[G₀W₀@r2SCAN (with r2SCAN's spin-orbit coupling added)] Au1 O2 Sr1 [C2/m]: computed spin-orbit-corrected G0W0 minimum direct gap = 3.33 eV, computed G0W0+SOC direct–fundamental gap difference = 0.20 eV
[HSE06] Mg2 Mn2 O9 Ta2 [P-3c1]: computed minimum vertical gap between the valence and conduction bands = 4.11 eV, computed E_g^SOC = 4.08 eV
[r2SCAN+rVV10] (113)-oriented Nb1 Rb3 Se2 Te2 surface [Fmm2]: surface energy = 0.31 J m⁻²
[HSE06] O6 Sn1 Ta2 [C2/c]: computed minimum vertical gap between the valence and conduction bands = 3.09 eV
[r2SCAN+rVV10] Zn2InSbO6 [R3]: mass density = 6.85 g cm⁻³, formation energy ΔE_cp relative to the most competing phases = 4 meV/atom, E_coh = 4.33 eV/atom
[r²SCAN] Co25 Ru4 [I-43m], dilute limit of Mg doping: solution energy of Mg = -0.17 eV, dissolution energy of magnesium at saturation = 0.06 eV, Mg-induced volume change per dopant atom = 4.2 Å3
[r²SCAN] (201)-oriented Ga1 Nb6 Ta1 surface [Pm-3]: electron work function = 4.21 eV
[HSE06] Bi5 K1 Nb4 O18 [Cm]: computed band gap = 3.92 eV
[r²SCAN] Ni3CuN [Pm-3m]: mass density = 8.30 g cm⁻³, formation energy ΔE_cp relative to the most competing phases = -16 meV/atom, E_coh = 4.55 eV/atom, total DOS at the Fermi energy = 0.65 per eV per atom
[r²SCAN] B2 Ga2 H2 O18 P4 Rb2 [P1]: mass density = 3.58 g cm⁻³, formation energy ΔE_cp relative to the most competing phases = 11 meV/atom, E_coh = 5.28 eV/atom
[r²SCAN] (010)-oriented N1 O3 P1 Sr2 surface [Pnma]: surface energy = 0.92 J m⁻²
[r2SCAN, from the elastic constants] wurtzite-derived Zn3WN4: compressional wave speed in the polycrystal = 5.81 km/s, S-wave velocity V_S of the polycrystalline aggregate = 2.99 km/s, elastic Debye temperature = 433 K
[r²SCAN] (310)-oriented Ho2 Tl3 surface [P4/m]: surface energy = 0.82 J m⁻²
[LDA] Ta3 Te2 [I4/mmm]: ΔE_f = -0.26 eV/atom
[r2SCAN+D4] Bi2 I1 O4 Tm1 [P4/mmm]: volume per atom = 17.9 Å³/atom; vs observed: volume = 18.01 Å³/atom (diffraction)
[LDA] Ni25Si9 [P-3]: magnetic moment = 0.00 Bohr magnetons per atom
[r²SCAN] Mo1 N36 W17 Zn18 [P-6m2]: magnetic moment = 0.00 Bohr magnetons per atom
[the study of a defect (r2SCAN, against HSE06's band edges)] YSc3O6 [P21/m], interstitial Si: ΔH_f of the defect at E_F = E_VBM + E_g/2 in its most favorable growth limit = -0.35 eV, interstitial formation energy at mid-gap (elemental reference) = -0.35 eV
[r2SCAN+rVV10] Cs1 F7 Sb2 [C2/c]: position of the hole polaron level relative to the valence band edge = 3.08 eV, self-trapping energy of the hole polaron = 1.216 eV
[r²SCAN] Al1 Ta2 [I4/mcm]: weighted surface energy of the Wulff shape = 2.45 J m⁻², fractional area of the dominant set of symmetry-equivalent faces on the Wulff polyhedron = 31 %, flatness of the equilibrium crystal habit = 1, elongation of the Wulff shape = 1.01, Wulff crystal sphericity = 0.97, formation energy at a particle size of 5 nm = 0.116 eV/atom
[r2SCANh] α-GeTe [R3m]: computed minimum vertical gap between the valence and conduction bands = 1.20 eV, mass density = 5.92 g cm⁻³, formation energy ΔE_cp relative to the most competing phases = 45 meV/atom; vs observed: density = 6.14 g/cm³
[r2SCAN+rVV10] Cu2ZnSnTe2Se2 [C2], (31-2) surface: surface energy = 0.55 J m⁻²
[r²SCAN] Ge4 O1 Si28 Ti32 [P1], ISPIN = 1: mass density = 4.53 g cm⁻³, E_coh = 5.38 eV/atom, total DOS at the Fermi energy = 0.275 per eV per atom
[HSE06] Ge2 Mg6 Si1 [Immm]: computed band gap = 0.52 eV